Rb2ReF6 (P-3m1): calculated and measured properties

Lattice constant c. Calculations give 4.921 Å with DFT (PBE) and 4.749 Å with DFT (PBEsol). Measurements give 4.718 Å (single crystal, 100 K, single-crystal X-ray diffraction) and 4.77 Å (trigonal).

Lattice constant a. Calculations give 6.002 Å with DFT (PBEsol) and 6.156 Å with DFT (PBE). Experiment gives 5.993 Å (single crystal, 100 K, single-crystal X-ray diffraction).